First-principles data

We ran PET-OMat-S (machine-learned potential) on TiNiSi2 (P4/mmm, tetragonal) (remark: without LO-TO splitting) and found that its ω_max(Γ) is 392 1/cm.
We ran r2SCAN+D3(BJ)-ATM on WMoSe4 (Pmmn) (-4.5% uniaxial strain along [001]) (remark: without LO-TO splitting) and found that its ω_max(Γ) is 349 1/cm.
We ran LDA on a sheet of InGaSe2 (remark: without LO-TO splitting) and found that its ω_max(Γ) is 276 1/cm.
We ran optB88-vdW on wurtzite magnesium telluride (ε_biax = +0.75% in the (0001) plane) (remark: without LO-TO splitting) and found that its ω_max(Γ) is 255 1/cm.
We ran optB88-vdW on platinum disulfide (PtS2) (P-3m1, trigonal) (+3% [1-100] uniaxial strain) (remark: without LO-TO splitting) and found that its ω_max(Γ) is 333 1/cm. As measured, PtS2 (P-3m1) has a highest zone-centre phonon of 343 cm⁻¹ (film, Raman).
When sulvanite-type Cu3VTe4 (P-43m) is calculated with WC (remark: without LO-TO splitting), the ω_max(Γ) is 289 1/cm.
When a nanosheet of In2TeSe (biaxial strain ε_∥ = +0.75%) is calculated with PET-OMat-S (machine-learned potential) (remark: without LO-TO splitting), the ω_max(Γ) is 199 1/cm.
We ran PBEsol on a nanosheet of titanium disulfide (TiS2) (remark: without LO-TO splitting) and found that its ω_max(Γ) is 386 1/cm.
We ran SevenNet-l3i5 (machine-learned potential) on SrCdAsF (P4/nmm, tetragonal) (remark: without LO-TO splitting) and found that its ω_max(Γ) is 257 1/cm.
When MgCdF4 (Cmmm) (+3% biaxial strain in the (010) plane, other dimensions held) is calculated with PET-OMAD-S (machine-learned potential) (remark: without LO-TO splitting), the ω_max(Γ) is 446 1/cm.
When rock-salt titanium nitride is calculated with PBE (remark: without LO-TO splitting), the ω_max(Γ) is 507 1/cm.
When antifluorite Mg2Sn (Fm-3m) (at 2 GPa) is calculated with PBEsol (remark: without LO-TO splitting), the ω_max(Γ) is 231 1/cm. In experiments on Mg2Sn (antifluorite, Fm-3m) at ambient pressure, the highest zone-centre phonon is 221 cm⁻¹ (ceramic, 300 K, Raman spectroscopy).
When tetragonal SrC2 (I4/mmm) is calculated with CHGNet 0.3.0 (machine-learned potential) (remark: without LO-TO splitting), the ω_max(Γ) is 1773 1/cm. Experiment gives it a highest zone-centre phonon of 1850 cm⁻¹ (powder).
We ran SevenNet-l3i5 (machine-learned potential) on Mn2GaB2 (Cmmm, orthorhombic) (remark: without LO-TO splitting) and found that its ω_max(Γ) is 818 1/cm.
When barium aluminum tantalate (Ba2AlTaO6) (P4/mmm, tetragonal) is calculated with MACE-MPA-0 (machine-learned potential) (remark: without LO-TO splitting), the ω_max(Γ) is 657 1/cm.
When CeNi4Cd (F-43m, cubic) (+1.5% [001] uniaxial strain) is calculated with PBE (remark: without LO-TO splitting), the ω_max(Γ) is 280 1/cm.
We ran PBE+D3 on rubidium auride (RbAu) (Pm-3m, cubic) (remark: without LO-TO splitting) and found that its ω_max(Γ) is 76 1/cm.
When trigonal tellurium (uniaxially strained by +1.6% along [1-100], zero transverse strain) is calculated with PBEsol (remark: without LO-TO splitting), the ω_max(Γ) is 127 1/cm. When unstrained Te (P3121) is measured, the highest zone-centre phonon is 141.2 cm⁻¹ (powder, Raman).
When B1 lanthanum arsenide (+1.5% [110] uniaxial strain) is calculated with r2SCAN (remark: without LO-TO splitting), the ω_max(Γ) is 125 1/cm.
We ran GFN1-xTB (tight binding) on In5P4As (I-4, tetragonal) (remark: without LO-TO splitting) and found that its ω_max(Γ) is 348 1/cm.
When Cs2AuPCl6 (P4/mmm, tetragonal) is calculated with PET-MAD-S 1.6 (machine-learned potential) (remark: without LO-TO splitting), the ω_max(Γ) is 259 1/cm.
When GeSc2Se2Te2 (Imm2, orthorhombic) is calculated with MACE-MPA-0 (machine-learned potential) (remark: without LO-TO splitting), the ω_max(Γ) is 221 1/cm.
When Mg2ZrGeO6 (R3, rhombohedral) is calculated with PBE (remark: doubtful; without LO-TO splitting), the ω_max(Γ) is 649 1/cm.
When YNiBi (F-43m, cubic) (lattice fixed to that of YPtBi) is calculated with PBE (remark: without LO-TO splitting), the ω_max(Γ) is 137 1/cm.